compound & space group & system & theory & remark & result & measured \\
\hline
molybdenum rhenium sulfide Mo3ReS8 & Pmm2 & uniaxial strain ε = +1% along [010] & optB88-vdW & - & density of states within about 0.4 eV of the Fermi level 0.241 states/eV per atom & - \\
strontium calcium tin oxide SrCaSn2O6 & I-42m & - & r2SCAN & - & volume 13 Å³ per atom & - \\
rutile titanium(IV) oxide & - & - & PBEsol & - & lattice constant a 4.594 Å; lattice constant c 2.942 Å; density 4.270 g/cm³; mean distance to the nearest neighbour 1.944 Å & a = 4.594 Å (rutile), density 4.1 g/cm³ (rutile, powder) \\
indium aluminum nitride InAl2N3 & P3m1 & - & PBE0 & - & calculated smallest direct gap 2.920 eV & - \\
B20 nickel monosilicide & - & uniaxial strain ∥ [001]: +2.4%, transverse dimensions constant & PBEsol & - & mean distance to the nearest neighbour 2.359 Å; shortest distance from Ni to its first shell of neighbours 2.359 Å; longest distance from Ni to its first shell of neighbours 2.462 Å & - \\
strontium iron hafnium oxide SrFe2HfO6 & R32 & - & SevenNet-0 (machine-learned potential) & without LO-TO splitting & highest zone-center phonon frequency 682 cm⁻¹ & - \\
tungsten molybdenum silicide W3MoSi8 & C2/m & +1.5% biaxial strain parallel to (001) & PBEsol & - & calculated band gap 0.0 eV & - \\
hafnium zirconium niobium selenide HfZrNb2Se8 & - & ultrathin sheet, with the lattice vectors of HfZrTi2Se8 & PBEsol & - & work function 5.1 eV & - \\
titanium monosilicide (TiSi) & Cmmm & +3% equibiaxial strain in (100), other strain components zero & PBEsol & - & calculated band gap 0.0 eV & unstrained TiSi (Pnma): band gap 0 eV (metallic, no gap) \\
NbZrTa2O8 & P-4m2 & - & MACE-MPA-0 (machine-learned potential) & - & lowest optical phonon at the zone centre (negative if imaginary) -129.4 cm⁻¹ & - \\
Fe2GaO4 & Imma & -1.2% biaxial strain in the (001) plane & PBE & - & longest distance from O to its first shell of neighbours 2.073 Å; strain normal to the (001) plane 1.466 % & - \\
ZrSeTe & P-6m2 & - & PBE+D3(BJ) & doubtful & density of states within about 0.2 eV of the Fermi level 0.428 states/eV per atom & - \\
Y3C2Br & P-3m1 & +1.5% biaxial strain in the (0001) plane, other dimensions held & LDA & - & lowest optical phonon at the zone centre (negative if imaginary) -120.6 cm⁻¹ & - \\
RuMo2Si6 & P-3m1 & - & MACE-MPA-0 (machine-learned potential) & - & volume 15 Å³ per atom & - \\
Co3Pd5Ni2 intermetallic & P3m1 & under an applied pressure of 2.5 GPa & SevenNet-0 (machine-learned potential) & - & volume 13 Å³ per atom & - \\
LiICl2 & R-3m & under an applied pressure of 1.5 GPa & PBE+D3(BJ) & - & change in volume -11.09 % & - \\
nickel cobalt oxide NiCoO2 & R-3m & +0.75% biaxial strain parallel to (0001) & PBEsol & - & volume 9 Å³ per atom & - \\
Sn3CGe2 & Cm & - & vdW-DF-cx & - & density of states within about 0.4 eV of the Fermi level 0.174 states/eV per atom & - \\
GeSi2 & Cm & - & HSEsol & - & calculated band gap 1.0 eV & - \\
Cu4In3AlO8 & P2/m & - & HSE06 & - & calculated smallest direct gap 2.058 eV & - \\
MnFe2Ni9 & P4/mmm & - & SevenNet-l3i5 (machine-learned potential) & - & volume 11 Å³ per atom & - \\
Pt4Pb3Si3 & P-6m2 & - & PBE & - & density 10.98 g/cm³; mean distance to the nearest neighbour 2.572 Å; lattice constant a 3.864 Å; lattice constant c 17.37 Å; mean distance from the Pb site to its first shell of neighbours 2.979 Å & - \\
BeGa2O4 & P21/m & +3.6% biaxial strain in the (001) plane, other dimensions held & PBE+D3(BJ) & - & calculated band gap 2.2 eV & - \\
chromium titanium tantalum nitride CrTiTaN3 & P3m1 & - & PET-OMat-S (machine-learned potential) & - & shear modulus (Hill average) 113.4 GPa; Young's modulus (Hill average) 296.3 GPa; elastic constant C11 427.0 GPa; elastic constant C12 166.9 GPa; elastic constant C13 196.1 GPa; elastic constant C33 332.7 GPa & - \\